Simulation summary

- BST 50/50 (BaSrTi2O6) (Amm2, no. 38), substitutional N impurity at the O site (site 4 of 4), 16.7% N: PW91 net spin magnetic moment per cell 1 μB, highest spin moment of any atom 0.822 μB
- ditantalum pentoxide (Ta2O5) (Cmmm, no. 65), (0 1 0)-oriented surface, 19.5 Å film: r²SCAN+rVV10 electron affinity χ 4.56 eV [experimental value: Ta2O5 (phase not stated): electron affinity 3.3 eV]
- Pd2AgSn2 (P3m1), (11-20) surface, 8.9 Å film: DFT-PBE (remark: doubtful) mean density of states in a window of roughly ±0.2 eV centred on E_F 0.361 states/eV per atom
- Pt2SSeTe2 (Pm, no. 6), neutral Pt antisite on the Te site (site 1 of 2), 24-atom cell: DFT-r2SCAN mean density of states in a window of roughly ±0.4 eV centred on E_F 0.271 states/eV per atom
- Hf3ZrTi2N6 (P-1), Ru substituting for Ti, 1 in 4: DFT (LDA) (remark: doubtful: it includes the strain energy of another functional's geometry) substitution energy 5.01 eV
- 4H-SiC (P63mc), (10-10) surface, 10.7 Å film, hydrogen-capped: DFT-r2SCAN ionisation energy 5.20 eV
- S3SeTl4 (Fmm2, no. 42): DFT-r2SCAN E_form -0.35 eV atom⁻¹
- TaNbCTe (Imm2), (100) surface, 9.6 Å film: DFT-PBE mean density of states in a window of roughly ±0.2 eV centred on E_F 0.507 states/eV per atom
- CdSSeZn (R3m, no. 160), (11-20)-oriented surface, 8.1 Å film: PW91 computed E_g^dir 1.834 eV [experimental value: Cd0.5Zn0.5S0.5Se0.5 (wurtzite, P63mc): band gap 2.45 eV (film, 300 K, optical transmission)]
- HfN2Zr (P4/mmm, no. 123): PET-OMat-S (machine-learned potential) compression modulus 247 GPa
- MoSeTe (P-3m1), sheet, 3 layers: PBE+D3(BJ) (remark: doubtful) ionisation energy 4.11 eV
- CHfN2Nb2 (P-3m1, no. 164), substitutional Ta impurity at the Hf site, 1 in 4: DFT-PBE (remark: doubtful: it includes the strain energy of another functional's geometry) substitution energy 1.71 eV
- GaAlAs2 (R3m), Sn substituting for Ga (site 2 of 2), 25% Sn: DFT-PBEsol (remark: doubtful) net spin magnetic moment per cell 0.224 μB, highest spin moment of any atom 0.037 μB
- BiLiO6Ti2 (R3, no. 146): DFT-PBE (remark: doubtful: it includes the strain energy of another functional's geometry) E_form -2.41 eV atom⁻¹
- orthorhombic tungsten(IV) telluride: PBE+D3(BJ) lattice parameter along the a axis 3.488 Å, b-axis lattice constant 6.268 Å, c-axis lattice parameter 13.58 Å, D_calc 9.822 g/cm^3, mean nearest-neighbor separation 2.746 Å, mean layer spacing 6.790 Å [experimental value: a = 3.496, b = 6.282, c = 14.073 Å (orthorhombic Td, earlier experimental lattice parameter, on the paper's own axes), density 9.43 g/cm³ (orthorhombic, 298 K)]
- anatase TiO2 (I41/amd), (110) surface, 6.7 Å film: Buckingham (force field) surface formation energy 2.22 J m-2 [experimental value: TiO2 (anatase, I41/amd): mean surface energy 0.74 J/m² (anhydrous surface)]
- HfTe2 (P-3m1), sheet, 1 layer: vdW-DF-cx computed band gap E_g 0.00 eV
- GaIn2Sb3 (P3m1, no. 156), neutral Cu at an interstitial site, 24-atom cell: DFT-PBEsol largest displacement of a host atom 0.095 Å
- LiGe2N3 (Cmc21), In substituting for Ge, 1 in 12: DFT-r2SCAN lattice parameter along the a axis 9.634 Å, b-axis lattice constant 5.569 Å, c-axis lattice parameter 5.090 Å, ⟨d⟩ from the doped site to its 4 NNs 2.090 Å, relative change in volume per atom 2.881 %
- CoIrSi2Y (I-4m2, no. 119), (1 0 0)-oriented surface, 6.0 Å film: DFT-PBE surface formation energy 2.07 J m-2
- WMo2AlN4 (Cm), (010) surface, 6.2 Å film: DFT-r2SCAN computed E_g^dir 0.251 eV
- Mo3Te8W (P-6m2, no. 187), neutral W antisite on the Te site (site 3 of 4), 36-atom cell: rVV10 average outward relaxation of the first-neighbor shell around the defect -0.177 Å, largest displacement of a host atom 0.177 Å
- elemental sulfur (S) (P3121, no. 152), neutral O at an interstitial site, 24-atom cell, from the pure elements: PBE+D3(BJ) (remark: doubtful: it includes the strain energy of another functional's geometry) formation energy -0.86 eV
- aluminium antimonide (AlSb), (1 1 0)-oriented surface, 6.6 Å film: DFT-PBEsol (remark: doubtful: it includes the strain energy of another functional's geometry) surface formation energy 0.67 J m-2